| Crystal | Symmetry | Case | Method | Remark | Result | experimental value |
|---|---|---|---|---|---|---|
| Y3AlO6 | R-3 | - | MACE-MPA-0 (machine-learned potential) | - | volume per atom 13.3 Å3/atom | - |
| MgAl3 | Cmmm | -3% biaxial strain in the (001) plane | MEAM (force field) | - | strain energy 10.08 meV/atom; average in-plane stress (tensile positive) -2.944 GPa | - |
| Li3 N1 | P6/mmm | - | GGA-PBE | - | conduction-band effective mass 0.30 mₑ | - |
| Mg1 N2 Sn1 | P3m1 | - | rev-vdW-DF2 | - | frequency of the lowest Γ-point optical mode (negative values denote imaginary frequencies) 126.7 cm⁻¹ | - |
| ordered GeSe₀.₅Te₀.₅ | R3̄m | at 1 GPa | GGA-PBE | - | calculated min. direct gap 0.246 eV | - |
| FePd | P63/mmc | +2% biaxial strain in the (0001) plane, other dimensions held | GGA-PBE | - | magnetization M 1.64 μB per atom | unstrained Fe0.5Pd0.5 (alloy, Fm-3m): saturation moment per atom 1.586 μB |
| Li1 O2 Sc1 | P6̄m2 | - | GGA-PBE | - | bulk elastic modulus 130 GPa | - |
| Fe1 Hf1 O3 | R3̄ | - | r²SCAN | - | maximum spin magnetic moment on a single atom 3.484 μ_B | - |
| Mg8 S4 Se3 Te1 | P3m1 | +2.25% biaxial strain in the (0001) plane | DFT-LDA | - | conduction-band effective mass 0.20 mₑ | - |
| As1 Ga1 In1 Sb1 | R3m | - | PET-OMat-S (machine-learned potential) | - | ΔHf -0.20 eV per atom | - |
| Li2 Nb1 O6 V1 | R3̄ | on the lattice of Li2TaNbO6 | HSEsol | - | calculated band gap 2.23 eV | - |
| Al2 As6 Ga5 P1 | R3m | - | GGA-PBEsol | - | direction-averaged hole mass mh (harmonic mean) 0.126 mₑ | - |
| Mg2 O2 Sb1 Sc1 | I4/mmm | at 4 GPa | GGA-PBEsol | - | volume per atom 14.3 Å3/atom | - |
| C2 Ge1 Si2 Sn1 | Cm | -1% uniaxial strain along [001] | SCAN | - | N(E) within ~0.2 eV of EF 0.076 states/eV per atom | - |
| Ba2 O6 Pb1 Sn1 | P4/mmm | - | MACE-MPA-0 (machine-learned potential) | - | elastic stiffness coefficient c44 59.78 GPa | - |
| C1 K2 S1 Sn2 | P3m1 | - | PET-MAD-S 1.6 (machine-learned potential) | without LO-TO splitting | ω_max(Γ) 472 cm⁻¹ | - |
| Mn1 Ni3 Pt3 Ru1 | P4mm | - | GGA-PBE | - | volume per atom 13.5 Å3/atom | - |
| GaAlAs2 | P3m1 | - | revPBE | - | elastic stiffness coefficient c33 134.3 GPa; elastic stiffness coefficient c44 31.51 GPa; Voigt-Reuss-Hill Poisson ratio ν_VRH 0.243; Vickers hardness (empirical model) 5.771 GPa; polycrystalline longitudinal elastic wave velocity vl 5.161 km s⁻¹; shear sound speed (polycrystalline) 3.007 km s⁻¹ | - |
| La4 Ni1 O1 S6 | P6₃mc | - | HSEsol | - | magnetization M 0.17 μB per atom | - |
| Cu2InGaO4 | Pnnm | +2% biaxial strain in the (100) plane, other dimensions held | GGA-PBE | doubtful: the gap is so narrow that the bands may be inverted | direction-averaged hole mass mh (harmonic mean) 3.311 mₑ | - |
| KSrCO3F | P-6m2 | +4.5% uniaxial strain along [0001] | DFT-LDA | - | calculated min. direct gap 4.041 eV | unstrained KSrCO3F (P-6m2): optical gap 6.36 eV (single crystal, UV transmission cut-off wavelength) |
| ordered Cd₀.₂₅Zn₀.₇₅Te | Cm | -1.5% biaxial strain in the (001) plane | RPBE | - | direction-averaged hole mass mh (harmonic mean) 0.190 mₑ; strain energy 3.014 meV/atom; average in-plane stress (tensile positive) -0.962 GPa | - |
| Mn1 Se1 | Fm3̄m | - | GGA-PBEsol | - | N(E) within ~0.2 eV of EF 0.654 states/eV per atom; ⟨vF⟩ 5.751 10⁵ m/s; spin polarization ratio near the Fermi energy -29.11 %; maximum spin magnetic moment on a single atom 3.851 μ_B | - |
| Ba2 Bi1 O6 Ta1 | Pmm2 | +4.5% biaxial strain in the (100) plane, other dimensions held | vdW-DF2 | - | strain energy 32.15 meV/atom; average in-plane stress (tensile positive) 5.278 GPa | - |
| Pd1 Sb2 Sn1 | R3m | - | GGA-PBEsol | - | N(E) within ~0.2 eV of EF 0.403 states/eV per atom; ⟨vF⟩ 7.102 10⁵ m/s | - |
| GeSe | - | sheet | HSE | - | ionization energy 4.47 eV | - |
| W | Fm-3m | - | rev-vdW-DF2 | - | volume per atom 16.1 Å3/atom | W (Im-3m): volume 15.85 Å³/atom (298 K, diffraction) |
| ordered Sn₀.₅Ge₀.₅O₂ | P4̄2₁m | +4.5% shear strain between [001] and [110] | GGA-PBEsol | - | mean nearest-neighbour (NN) spacing 1.923 angstrom; minimum distance from O to its nearest neighbors 1.874 angstrom; maximum distance from O to its first-shell neighbors 2.088 angstrom | - |
| ordered Ge₀.₇₅Si₀.₂₅O₂ | P2 | -1.5% biaxial strain in the (100) plane | HSE06@PBE | - | calculated min. direct gap 4.799 eV | - |
| Ba1 O6 Sr1 Zr2 | I4̄2m | - | GGA-PBEsol | - | conduction-band effective mass 0.71 mₑ | - |
| ordered HgTe₀.₅S₀.₅ | P4/mmm | at 1 GPa | GGA-PBE | - | volume per atom 25.3 Å3/atom | - |
| Al1 Ga1 In2 Se6 | R3 | - | SevenNet-0 (machine-learned potential) | - | elastic stiffness coefficient c11 75.33 GPa; elastic stiffness coefficient c12 73.11 GPa; elastic stiffness coefficient c13 38.36 GPa; elastic stiffness coefficient c33 68.53 GPa; elastic stiffness coefficient c44 -2.86 GPa | - |